First-principles data

scotlandite (PbSO3); r2SCAN; volume 14.7 Å³/atom [experimental value: volume 14.77 Å³/atom (diffraction)]